Formula; Symmetry; System; Functional; Result; experimental value
ordered GaP₀.₇₅Sb₀.₂₅; Amm2; uniaxial [100] strain of +0.5%; GFN1-xTB (tight binding); mean atomic volume 24 A^3/atom; -
HoBi; Fm-3m; +3% shear strain between [110] and [001]; DFT-PBE; calculated VBM–CBM gap 0.0 eV; unstrained HoBi (Fm-3m): band gap 0 eV (metallic, no gap)
VTlBaO₄; Pnma; -; DFT-r2SCAN; maximum local spin moment 0.000 Bohr magnetons; -
Ta2NbWO8; C2/m; C2/m order; PET-OMAD-S (machine-learned potential); mean atomic volume 11 A^3/atom; -
AlNiRhRu; F4̄3m; -; DFT-PBEsol; "polycrystalline shear wave velocity 3.109 km/s; θD from elastic constants 445.3 K"; -
CrTiC₂; R3̄m; (0001) biaxial strain, ε = -0.8%; DFT-PBEsol; "a-axis length 2.907 Å; c-axis lattice parameter 14.50 Å; volumetric mass density 5.818 g/cm^3; mean nearest-neighbour distance 2.050 Å; smallest first-neighbour distance of titanium 2.106 Å; distance from titanium to the furthest atom in its first coordination sphere 2.106 Å"; -
FeRuBi₂O₆; R3; (0001) biaxial strain, ε = +1%; vdW-DF-cx; net spin moment 0.4 μB per atom; -
AlScO₃; R32; (112̄0) biaxial strain, ε = +0.75%; rigid-ion Morse (force field); "E_strain 1.348 meV/atom; mean in-plane stress (negative in compression) 2.839 GPa"; -
ReTi₃S₅Se₃; P3m1; -; PBE+D3(BJ); mean atomic volume 19 A^3/atom; -
ordered Ge₀.₈₇₅Si₀.₁₂₅; P3m1; +3% biaxial (0001) strain at constant perpendicular cell length; GFN1-xTB (tight binding); "E_strain 20.49 meV/atom; mean in-plane stress (negative in compression) 4.163 GPa"; -
ZnCdGeO₄; Imma; (010) biaxial strain, ε = +1%; DFT-PBEsol; "distance from oxygen to the furthest atom in its first coordination sphere 2.225 Å; out-of-plane strain normal to (010) -1.060 %"; -
CuCrV2O8; C2/m; -; DFT-r2SCAN; net spin moment 0.1 μB per atom; -